| Formula | Space group | System | Functional | Volume per atom [Å³/atom] | measured |
|---|---|---|---|---|---|
| anatase TiO$_{2}$ | I4$_{1}$/amd, #141 | (001) in-plane biaxial strain of +0.8% | LDA | 11 | unstrained TiO2 (I41/amd): volume 11.17 Å³/atom (diffraction) |
| silver cobalt phosphide AgCoP | F-43m, #216 | - | SCAN+rVV10 | 15 | - |
| AuBiOTe | Cmme, #67 | at 1.5 gigapascals | MACE-MPA-0 (machine-learned potential) | 22 | - |
| Li$_{2}$ZnScInSe$_{4}$S | Cm, #8 | - | PET-OMat-S+D3(BJ) (machine-learned potential) | 24 | - |
| β-AuSe | - | uniaxial strain ε = +1.5% along [001] | optB88-vdW | 24 | unstrained AuSe (C2/m): volume 23.02 Å³/atom (diffraction) |
| CdI2-type SnSe$_{2}$ | - | at 2 gigapascals | PET-MAD-S 1.6+D3(BJ) (machine-learned potential) | 25 | SnSe2 (P-3m1) at ambient pressure: volume 25.74 Å³/atom (diffraction) |
| Cr-Zn compound Cr$_{4}$Zn | I4/m, #87 | - | HSE06 | 12 | - |
| Hg$_{6}$S$_{5}$Se | Pmm2, #25 | - | PBEsol+U | 26 | - |
| indium gallium aluminum arsenide InGa$_{4}$Al$_{2}$As$_{7}$ | R3m, #160 | - | PBEsol | 23 | - |
| lead mercury sulfide PbHgS$_{2}$ | P3m1, #156 | - | PBEsol | 29 | - |
| ordered Ta$_{0.5}$Nb$_{0.5}$P$_{2}$ | P1, #1 | - | PBEsol | 16 | - |
| ilmenite CdSnO$_{3}$ | - | - | r2SCAN+D3(BJ) | 13 | - |
| ScSb2Se2S2Br | C2/m | - | SevenNet-l3i5 (machine-learned potential) | 27 | - |
| ordered InAs$_{0.5}$Sb$_{0.5}$ | P3m1, #156 | - | PET-OMAD-S (machine-learned potential) | 31 | - |
| barium tin oxide BaSnO$_{3}$ | R-3c, #167 | - | PBEsol | 14 | BaSnO3 (Pm-3m): volume 13.87 Å³/atom (diffraction) |
| AgIn2Ga3S4Se4 | P2 | - | OFR2 | 24 | - |
| Sr-Mg-Al compound SrMg$_{6}$Al$_{2}$ | P4/mmm, #123 | - | OFR2 | 24 | - |
| ordered W$_{0.5}$Mo$_{0.5}$Pt | P4/mmm, #123 | - | PBEsol | 15 | - |
| BeCdSeTe | Pmm2, #25 | (100) in-plane biaxial strain of +1% | HISS | 25 | - |
| Ti4CdC2P | P-6m2 | - | PET-OMat-S (machine-learned potential) | 14 | - |
| Rb2InBiBr4Cl2 | P1 | - | PBEsol | 37 | - |
| Ba$_{2}$GeO$_{4}$ | I4/mmm, #139 | - | HSE06 | 15 | - |
| CrB-type YSi | - | - | HISS | 21 | - |
| Al$_{7}$P$_{5}$As$_{2}$ | R3m, #160 | - | PBEsol | 21 | - |